Calculated properties

hexagonal Ta4Ni3 (space group P6/mmm, no. 191) was studied in HSE06 hybrid DFT, where its bulk elastic modulus equals 227 GPa.
Within SOGGA, MgIrRhAl (space group F-43m) is found to have a bulk elastic modulus of 194 GPa.
Within r2SCAN meta-GGA, rhombohedral Hg2SeTe (space group R3m, no. 160) is found to have a bulk elastic modulus of 44 GPa.
Within r2SCAN meta-GGA, tetragonal WCr2PtN (space group P4/mmm, no. 123) is found to have a bulk elastic modulus of 238 GPa.
Within DFT (PBEsol), rhombohedral LiRhS2 (space group R-3m, no. 166) is found to have a bulk elastic modulus of 73 GPa.
tetragonal TiPt2Al5 (space group I4/mmm, no. 139) was studied in DFT (PBEsol), where its bulk elastic modulus equals 136 GPa.
Within DFT (PBEsol), trigonal Pd2AuAgSn4 (space group P-3m1, no. 164) is found to have a bulk elastic modulus of 100 GPa.
Within HSE06 hybrid DFT, trigonal Mn2Ir3Ge (space group P-3m1, no. 164) (under 6 GPa pressure) is found to have a bulk elastic modulus of 253 GPa.
Within DFT (PBEsol), cubic Na3P (space group Pm-3m, no. 221) is found to have a bulk elastic modulus of 14 GPa. Measurements on Na3P (hexagonal Na3As-type, P63/mmc) find a bulk modulus of 26.5 GPa (powder, 300 K, XRD pressure-volume data).
tetragonal FeIr4In3 (space group P4/mmm, no. 123) was studied in r2SCAN meta-GGA, where its bulk elastic modulus equals 209 GPa.
trigonal PtS2 (space group P-3m1, no. 164) (using the NiS2 cell parameters) was studied in BEEF-vdW, where its bulk elastic modulus equals 94 GPa.
SrC2-II (space group C2/c) was studied in DFT (PBEsol), where its bulk elastic modulus equals 48 GPa.